Task: estimate the DFT-r2SCAN result for Hf₄PS₅ (C2/m, no. 12).
Answer: shear elastic modulus 52.1 GPa, modulus of elasticity 129 GPa, Poisson coefficient 0.24, D_calc 7.35 g/cm³, K 80.1 GPa and universal elastic anisotropy index 0.76

Task: estimate the DFT-r2SCAN result for Ca2LaCu2 (P4/mbm).
Answer: shear elastic modulus 18.1 GPa, modulus of elasticity 46.8 GPa, Poisson coefficient 0.30, D_calc 4.34 g/cm³, K 37.9 GPa and universal elastic anisotropy index 0.17

Q: What does r²SCAN+rVV10 give for barium nickel palladium antimonide (Ba₂NiPdSb₂) (P6̄m2, no. 187)?
A: The shear elastic modulus is 24.8 GPa, the modulus of elasticity is 65.1 GPa, the Poisson coefficient is 0.31, the D_calc is 6.56 g/cm³, the K is 56.1 GPa and the universal elastic anisotropy index is 0.27.

Q: What does DFT-r2SCAN give for manganese selenogallate (MnGa₂Se₄) (I4̄2m, no. 121)?
A: The shear elastic modulus is 21.1 GPa, the modulus of elasticity is 54.0 GPa, the Poisson coefficient is 0.28, the D_calc is 4.85 g/cm³, the K is 40.7 GPa and the universal elastic anisotropy index is 1.4.
Experimentally, MnGa2Se4 (low-pressure tetragonal phase, I-4) has a bulk modulus of 44 GPa (high-pressure X-ray diffraction).

Q: What does r²SCAN+rVV10 give for C₂₀H₄₄Li₂N₄ (P1̄, no. 2)?
A: The shear elastic modulus is 4.9 GPa, the modulus of elasticity is 12.8 GPa, the Poisson coefficient is 0.31, the D_calc is 1.11 g/cm³, the K is 11.3 GPa and the universal elastic anisotropy index is 1.9.

Q: What does r²SCAN+rVV10 give for C₈H₄Br₆ (C2/c, no. 15)?
A: The shear elastic modulus is 5.0 GPa, the modulus of elasticity is 13.1 GPa, the Poisson coefficient is 0.32, the D_calc is 3.14 g/cm³, the K is 11.8 GPa and the universal elastic anisotropy index is 2.8.

Q: What does r²SCAN+U give for TiNbO4 (P-1)?
A: The shear elastic modulus is 73.7 GPa, the modulus of elasticity is 196 GPa, the Poisson coefficient is 0.33, the D_calc is 5.02 g/cm³, the K is 193 GPa and the universal elastic anisotropy index is 0.57.

Q: What does DFT-r2SCAN give for ScAs₃O₉ (Cc, no. 9)?
A: The shear elastic modulus is 28.8 GPa, the modulus of elasticity is 69.5 GPa, the Poisson coefficient is 0.21, the D_calc is 3.58 g/cm³, the K is 37.5 GPa and the universal elastic anisotropy index is 0.50.